{"compound": "LaRuIr₂Ga₄", "space_group": "R-3m, No. 166", "system": "Ir-193 Moessbauer spectrometry", "method": "r2SCAN", "iridium quadrupole splitting Δ [mm/s]": -0.19, "electric field gradient Vzz at Ir [×10²¹ V/m²]": -1.23, "η of the EFG at Ir": 0.00}
{"compound": "amorphous Si₃₆.₃₆O₄₅.₄₅N₁₈.₁₈", "system": "silicon-on-oxygen antisite defect, average over sites", "method": "HSE06", "remark": "this method missed its lab check in oxides; a learned potential made the glass; HSE06 spreads holes too much in silica", "vertical defect level above Ev, charge state +2 to +1 [eV]": 3.05, "unrelaxed charge transition level, energy below E_CBM, +2 → +1 in the +2 geometry [eV]": 2.40, "vertical defect level above Ev, charge state +1 to 0 [eV]": 3.22, "unrelaxed charge transition level, energy below E_CBM, +1 → 0 in the +1 geometry [eV]": 2.26, "vertical defect level above Ev, charge state 0 to +1 [eV]": 0.59, "unrelaxed charge transition level, energy below E_CBM, 0 → +1 in the 0 geometry [eV]": 4.83}
{"compound": "α-TiPt", "method": "r2SCAN0", "ΔHf [eV atom⁻¹]": -1.09}
{"compound": "monoclinic Cu₂GeS₃", "space_group": "Cc, No. 9", "system": "structure from r2SCAN relaxation", "method": "G0W0 from r2SCAN", "calculated energy band gap [eV]": 1.02, "experimental value": "band gap 1.59 eV (exciton photoluminescence)"}
{"compound": "TmRe2", "space_group": "P63/mmc", "method": "r2SCAN", "lowest-energy plasmon [eV]": 17.33}
{"compound": "BaSrIrO₄", "space_group": "I4mm, No. 107", "system": "Ir-193 Moessbauer spectrometry", "method": "r2SCAN", "iridium quadrupole splitting Δ [mm/s]": -2.25, "electric field gradient Vzz at Ir [×10²¹ V/m²]": -14.6, "η of the EFG at Ir": 0.00}
{"compound": "GeAs₄Te₇", "space_group": "P-3m1, No. 164", "system": "mobile holes (h⁺)", "method": "r2SCAN + spin-orbit coupling", "remark": "The undoped crystal's own electrons and holes change the coefficient by 10 μV/K or more up to 10¹⁸ per cm³ at 300 K, up to 10¹⁹ at 600 K and up to 10²⁰ at 900 K, and the second set's often at heavier doping and lower temperature too. Those values, of which some even have their sign reversed, hang on the gap, and on giving electrons and holes the same relaxation time. r2SCAN usually makes a gap too narrow", "Seebeck coefficient (1e+18 cm⁻³ doping, 900 K) [uV/K]": -2, "Seebeck coefficient (1e+19 cm⁻³ doping, 900 K) [uV/K]": 24}
{"compound": "Cd2ZnS3", "space_group": "Imm2", "method": "r2SCAN", "√⟨u²⟩ per Cartesian component for Cd at 0 K [Å]": 0.046, "√⟨u²⟩ per Cartesian component for Zn at 0 K [Å]": 0.049, "√⟨u²⟩ per Cartesian component for S at 0 K [Å]": 0.052}
{"compound": "MnRh₅Pt₂", "space_group": "I4/mmm, No. 139", "method": "r2SCAN + spin-orbit coupling", "Mn orbital moment for magnetization along [0 1 −0.17] [μ_B]": 0.019, "orbital magnetic moment of manganese with spins along the a axis [μ_B]": 0.022}
{"compound": "CeCu₃Mn₄O₁₂", "space_group": "Im-3, No. 204", "method": "r2SCAN", "T_Curie [K]": 465, "mean-field ordering temperature [K]": 537, "TCW [K]": 537, "width of the magnon spectrum [meV]": 125, "spin-wave stiffness constant D [meV Å²]": 435, "micromagnetic exchange stiffness [pJ/m]": 9.6}
{"compound": "Rb₂Na₃CuAs₂", "space_group": "P6₃/mmc, No. 194", "method": "r2SCAN+rVV10 shifted to the HSE06 gap", "direct contribution to the absorption coefficient at 589 nm [per μm]": 7.1}
{"compound": "Ba₄O₃", "space_group": "P-43m, No. 215", "system": "hydrogen in an interstitial position, Δμ at the growth limit of lowest defect ΔHf", "method": "r2SCAN+rVV10 with HSE06 band edges", "defect formation energy of the +1 charge state for EF at the valence band edge [eV]": 0.20}
{"compound": "Ge3As2Se6", "space_group": "R-3m", "system": "electrons", "method": "HSE06 + spin-orbit coupling", "Seebeck coefficient (1e+21 cm⁻³ doping, 600 K) [uV/K]": -90}
{"compound": "Sc₄Ir₃Pt", "space_group": "R-3m, No. 166", "method": "r2SCAN", "electric field gradient Vzz at Pt [×10²¹ V/m²]": -0.65, "η of the EFG at Pt": 0.00}
{"compound": "Ca₄SiN₄", "space_group": "P2₁/c, No. 14", "method": "r2SCAN + spin-orbit coupling", "remark": "The holes are so heavy that they may hop rather than move in bands, which the calculation assumes", "conductivity-to-relaxation-time ratio (undoped, most conductive direction, 900 K) [×10¹⁸ per Ω m s]": 0.00014, "undoped σ/τ along the second-best conducting axis at 900 K [×10¹⁸ per Ω m s]": 9.9e-05, "σ3/τ (undoped, 900 K) [×10¹⁸ per Ω m s]": 6.5e-05}
{"compound": "BaSiO3", "space_group": "P212121", "system": "at 300 K", "method": "r2SCAN", "ω at 50% κph accumulation [cm-1]": 119}